First-principles data

MEAM (force field) predicts that Mn (manganese) (No. 166) has a volume per atom of 12.5 A^3/atom. Measurements on Mn (I-43m) find a volume of 12.20 Å³/atom (diffraction). r²SCAN gives HgPbSe (P3m1) a volume per atom of 31.1 A^3/atom. LDA predicts that Ir2Mg3RhSn3 (No. 189) has a volume per atom of 17.3 A^3/atom. HSE06 predicts that Fe3Ga (Immm) (+2% uniaxial strain along [010]) has a volume per atom of 13.0 A^3/atom. When unstrained Fe3Ga (Pm-3m) is measured, the volume is 12.45 Å³/atom (diffraction). PBEsol predicts that Rh3YZr2 (No. 123) has a volume per atom of 18.1 A^3/atom. r²SCAN predicts that As2SSc3 (No. 71) (at a pressure of 10 GPa) has a volume per atom of 17.9 A^3/atom. PBEsol gives Ag3Ga (No. 221) (-0.8% biaxial strain parallel to (111)) a volume per atom of 16.3 A^3/atom. optB88-vdW gives Au2Pd2Sn (No. 139) a volume per atom of 17.6 A^3/atom. HSE06 gives I3InLi2 (No. 115) (at a pressure of 4 GPa) a volume per atom of 29.2 A^3/atom. PBEsol gives YAlGe (P-6m2) a volume per atom of 20.1 A^3/atom. Experiment gives YAlGe (Cmcm) a volume of 20.31 Å³/atom (diffraction). revTPSS gives Ba2H6Mg (No. 164) a volume per atom of 13.8 A^3/atom. HSE06 gives Ta5Pd2 (I4/mmm) (+0.8% biaxial strain in the (001) plane) a volume per atom of 17.2 A^3/atom. PBEsol gives CdPPt5 (No. 123) a volume per atom of 15.4 A^3/atom. r²SCAN gives Co2P2Sr (No. 154) a volume per atom of 16.1 A^3/atom. Experiment gives Co2P2Sr (I4/mmm) a volume of 16.71 Å³/atom (diffraction). HISS+SOC predicts that stannite-type Cu2SiTe4Zn (-2.4% biaxial strain parallel to (100)) has a volume per atom of 26.0 A^3/atom. MACE-MPA-0 (machine-learned potential) predicts that O3PtSr (No. 74) (-2% biaxial strain parallel to (100)) has a volume per atom of 12.9 A^3/atom. HISS gives CuAl (Pm-3m) (+2.4% biaxial strain in the (001) plane) a volume per atom of 13.2 A^3/atom. In experiments on unstrained CuAl (C2/m), the volume is 14.03 Å³/atom (diffraction). r²SCAN gives Na4Br3Cl (Amm2) a volume per atom of 34.8 A^3/atom. PBEsol predicts that AlInWO6 (P312) (-2% biaxial strain in the (10-10) plane) has a volume per atom of 10.3 A^3/atom. r²SCAN predicts that Al3GaN4 (No. 156) (at a pressure of 20 GPa) has a volume per atom of 9.8 A^3/atom. PET-OMAD-S (machine-learned potential) predicts that Ba2Mg2Sb4Sr (No. 12) has a volume per atom of 32.8 A^3/atom. r²SCAN predicts that AlNbO4 (aluminum niobate) (No. 13) has a volume per atom of 10.0 A^3/atom. r2SCAN+D3(BJ) gives Bi2Se7Sr2 (No. 74) a volume per atom of 30.2 A^3/atom. r²SCAN predicts that Fe3RuSc4 (No. 229) (remark: doubtful) has a volume per atom of 16.9 A^3/atom. rVV10 gives BrS2Sb2ScSe2 (No. 12) (ε_[010] = +1%, uniaxial) a volume per atom of 25.8 A^3/atom. PBEsol gives La6OSTe4 (No. 12) (at a pressure of 2 GPa) a volume per atom of 27.3 A^3/atom. HSEsol predicts that HfZrAu4Cu2Zn4 (C2/m) has a volume per atom of 16.1 A^3/atom. HSE06 gives Ba2InNi2 (No. 166) (at a pressure of 1 GPa) a volume per atom of 32.3 A^3/atom. r2SCAN+rVV10 predicts that Br2PtTe (No. 11) has a volume per atom of 28.6 A^3/atom. PBEsol predicts that AsAu4P3Sr4 (No. 44) has a volume per atom of 24.2 A^3/atom. PET-OMat-S (machine-learned potential) predicts that Ba4BrI4P (No. 12) (+0.8% biaxial strain parallel to (100)) has a volume per atom of 48.7 A^3/atom. PBEsol gives Br3ClCu2KTl (No. 1) a volume per atom of 28.7 A^3/atom.